We ran r²SCAN on In(SH)S (Pmn21) and found that its computed Eg is 1.45 eV.

We ran r²SCAN on K2NaGaH6 (Fm-3m) and found that its magnetic moment per atom is 0.00 Bohr magnetons per atom.

When YTh3C2 (R3m) (wavelength: 633, thickness: 10) is calculated with PBEsol, for the best-conducting or the mean polarisation (remark: above a zero of ε1 at 2.63 eV that is too damped to count), the Epl of the lowest plasmon mode (best-conducting or average polarization) is 13.68 eV.

When Zr3B4C (R-3m) is calculated with PBEsol, Reuss's bound at 300 K, the bulk modulus in the Reuss approximation at 300 K calculated with the PBEsol functional is 236.8 GPa.

We ran LDA on cubic cesium germanium chloride and found that its TDDFT absorption depth at 30.4 nm is 127.4 nm, its TDDFT absorption depth at 58.4 nm is 13.8 nm, its reflectivity at 30.4 nm (TDDFT) is 0.37 %, its reflectivity at 58.4 nm (TDDFT) is 8.7 % and its attenuation length at λ = 30.4 nm normalized to its value at λ = 58.4 nm is 9.2.

When Ca2HgBr6 (P-31m) (gap: HSE06, wavelength: 589, thickness: 500) is calculated with PBE with independent particles and HSE06's gap, where absorption reaches 1 per μm, the optical absorption edge taken at α = 1 μm⁻¹ is 2.77 eV.

When TiP-type HfAs is calculated with GGA-PBEsol, the ρ(300 K) for 8 nm × 8 nm wire is 53.4 μΩ cm.

When aluminum vanadate (I-4) is calculated with r²SCAN, the crystal density is 1.93 g cm⁻³, the ΔE vs. competing phases is 39 meV/atom and the cohesive energy per atom is 6.09 eV/atom.

We ran r²SCAN on TiO2 (Cmmm) and found that its average volume per atom is 11.9 A^3/atom. When TiO2 (P42/mnm) is measured, the volume is 10.41 Å³/atom (diffraction).

We ran an optimally tuned hybrid (PBE-based) on VMoO5(OH) (P1) and found that its tuned short-range Fock exchange fraction α is 18.5 % and its quadratic spread of the Wannier function used to tune the functional is 1.07 Å².

We ran r²SCAN on ordered Cs0.75Na0.25Ge (Cmcm) and found that its crystal density is 3.67 g cm⁻³, its ΔE vs. competing phases is 43 meV/atom and its cohesive energy per atom is 2.59 eV/atom.

When TaSeS (P63mc) is calculated with GGA-PBEsol, the heat of formation is -0.98 eV/atom.

When RbLi3F4 (P-62c) is calculated with r²SCAN, the magnetic moment per atom is 0.00 Bohr magnetons per atom.

When Sc2GeTe (P-6m2) is calculated with r²SCAN+rVV10, the crystal density is 5.09 g cm⁻³, the ΔE vs. competing phases is 100 meV/atom, the cohesive energy per atom is 4.87 eV/atom and the electronic density of states at the Fermi level N(EF) is 0.19 per eV per atom.

We ran r²SCAN on B-niobium pentoxide (C2/c) (temperature: 300) and found that its 4-phonon to total scattering rate ratio for heat-carrying modes (phonon BTE, r2SCAN, 300 K) is 5 % and its cutoff MFP giving half of the total lattice thermal conductivity at 300 K by the BTE with the r2SCAN meta-GGA is 28.6 nm.

We ran r²SCAN on LuTe (P-6m2) and found that its heat of formation is -1.30 eV/atom.